Calculated properties

D019 Ti3Ga in P63/mmc, +1.5% biaxial strain in the (0001) plane | DFT (r2SCAN) | cell volume per atom 16.5 Å³/atom; vs experiment: unstrained Ti3Ga (P63/mmc): volume 16.54 Å³/atom (diffraction)
TiSb in F-43m | DFT (PBE) | near-Fermi-level density of states (DOS, window half-width ≈ 0.2 eV) 1.536 states/eV per atom | average Fermi velocity 1.957 10⁵ m/s | relative energy E$_{rel}$ (reference: P63/mmc structure) 715.9 meV/atom
cubic STO in Pm$\bar{3}$m, #221, +1.5% [111] uniaxial strain | rev-vdW-DF2 | computed E$_{gap}$ 1.73 eV; vs experiment: unstrained SrTiO3 (cubic perovskite, Pm-3m): band gap 3.3 eV (indirect, approximate)
AlScN$_2$ in Cm, #8, +3% [001] uniaxial strain, lateral dimensions fixed | DFT (r2SCAN) | mean NN distance 1.953 Å | minimum first-shell distance around Sc 2.078 Å | maximum first-shell bond length around scandium 2.173 Å
Al$_2$GaB$_2$As$_5$ in Imm2, #44, -3% [100] uniaxial strain | MACE-MPA-0+D3(BJ) (machine-learned potential) (remark: without LO-TO splitting) | maximum zone-center phonon frequency (no LO-TO splitting) 464 cm-1
Ir$_2$VTa in P4/mmm, #123 | DFT (r2SCAN) | near-Fermi-level density of states (DOS, window half-width ≈ 0.2 eV) 0.838 states/eV per atom | average Fermi velocity 4.389 10⁵ m/s
Cr$_2$SSe in P4mm, #99 | rev-vdW-DF2 | near-Fermi-level density of states (DOS, window half-width ≈ 0.2 eV) 0.744 states/eV per atom | average Fermi velocity 2.370 10⁵ m/s | spin polarisation in the vicinity of the Fermi level 46.38 % | maximum site-projected spin moment 0.341 Bohr magnetons
MoW$_5$N$_6$ in P$\bar{6}$m2, #187 | PET-OMAD-S (machine-learned potential) | cell volume per atom 10.1 Å³/atom
ZrTaN2 in P-3m1 | DFT (r2SCAN) | minimum optical phonon frequency ω$_{min}$ at the Γ point (imaginary modes negative) 142.8 cm-1
cadmium bromide (CdBr$_2$), two-dimensional (2D) nanosheet | PBEsol+D3 | CBM depth below vacuum 3.52 eV
SnPb$_4$Se$_5$ in I4/mmm, #139 | DFT (PBE) | ΔE$_f$ -0.54 eV atom⁻¹
alpha-Ga2O3 in R-3c | DFT (PBEsol) (remark: doubtful: it includes the strain energy of another functional's geometry) | ΔE$_f$ -1.87 eV atom⁻¹; vs experiment: Ga2O3 (β, C2/m): formation enthalpy -260.3 kcal/mol (298 K)